formula	space group	system	functional	remark	result	observed
Ge2SSe	Cm	-	mBEEF	-	mh* (harmonic average over directions) 0.784 m0	-
GaIn3SSeTe2	Cm	+6.75% shear strain between [001] and [010]	PET-OMAD-S+D3(BJ) (machine-learned potential)	-	strain-induced change in total energy 8.485 meV/atom; shear component of the stress tensor 1.384 GPa	-
AsCu5Y	P4/mmm	-	vdW-DF3-opt2	doubtful: it includes the strain energy of another functional's geometry	heat of formation 0.1 eV/atom	-
NaBaNb2O6	P4/mmm	-	DFT-PBEsol	-	intrinsic resistivity at 300 K 14 μΩ cm	-
GePbS6Se2Zr2	Cm	-	vdW-DF3-opt1	-	heat of formation -1.0 eV/atom	-
1T-HfSe2	P-3m1	+1.2% shear strain between [1-100] and [11-20]	r²SCAN+D3(BJ)	-	mean nearest-neighbour (NN) spacing 2.657 Å; distance from hafnium to the closest atom in its first coordination shell 2.657 Å; d_max from Hf to its first coordination shell 2.667 Å	-
perovskite KMgF3	Pm-3m	-	DFT-HSE06	-	V/N 13 Å3/atom	volume = 12.67 Å³/atom (diffraction)
Al2Co3Ti	P4/mmm	-	DFT-PBEsol	-	V/N 12 Å3/atom	-
H5NCl2	Imm2	-	DFT (LDA)	-	V/N 12 Å3/atom	-
Al2Au3Mg4Pd	C2	-	DFT-PBEsol	-	V/N 18 Å3/atom	-
PbRuTeO6	P312	at 5 GPa	vdW-DF2	-	lowest zone-center optical phonon frequency (negative if imaginary) 93.50 cm^-1	-
Ti3Cu2	I4/mmm	-	DFT-r2SCAN	-	density 6.102 g/cm³; mean nearest-neighbour (NN) spacing 2.622 Å; cell length a 3.079 Å; lattice constant c 15.54 Å; average Ti-site bond length (first coordination sphere) 2.854 Å	-
BrIPb	P21/m	+2% biaxial strain in the (100) plane, other dimensions held	r²SCAN+rVV10	-	strain-induced change in total energy 3.436 meV/atom; average in-plane normal stress (+ tensile, − compressive) 0.669 GPa	-
Ni3Sn4	C2/m	at 15 GPa	DFT-PBEsol	-	V/N 16 Å3/atom	Ni3Sn4 (C2/m) at ambient pressure: volume = 17.86 Å³/atom (diffraction)
Co2Si3Ta	P-4m2	-	PET-OMat-S (machine-learned potential)	-	heat of formation -0.4 eV/atom	-
Cs2KAlCl6	Fm-3m	-	PET-OMAD-S (machine-learned potential)	-	K0 20 GPa	-
Ag2CaS3SeSi	P1	-	optPBE-vdW	-	heat of formation -0.9 eV/atom	-
15R-SZn	-	+3% biaxial strain in the (0001) plane	PET-MAD-S 1.6 (machine-learned potential)	-	strain-induced change in total energy 16.18 meV/atom; average in-plane normal stress (+ tensile, − compressive) 4.220 GPa	-
Nb4Si4TaTi	P4/m	+1% biaxial strain in the (001) plane	DFT-PBEsol	-	lowest zone-center optical phonon frequency (negative if imaginary) 111.3 cm^-1	-
AlBiLaO6Ru	R3	at 6 GPa	PBEsol+DMFT	-	largest local d moment surviving at long times in the paramagnet 0.886 μ_B; largest instantaneous d-electron local moment 1.366 μ_B	-
CdNbNi2	P4/mmm	-	DFT-HSE06	-	N(E) within ~0.2 eV of EF 0.518 states/eV per atom	-
Al6As2P3Sb	P-4m2	-	PET-MAD-S 1.6 (machine-learned potential)	-	heat of formation -0.6 eV/atom	-
S8TaTi2W	P3m1	-	r²SCAN+D3(BJ)	-	density 5.230 g/cm³; mean nearest-neighbour (NN) spacing 2.431 Å; cell length a 3.282 Å; lattice constant c 24.41 Å; average nearest-neighbor distance at the 6-coordinate Ti site 2.420 Å	-
BaSr2CaTe4	Cmmm	-	DFT-r2SCAN	-	V/N 38 Å3/atom	-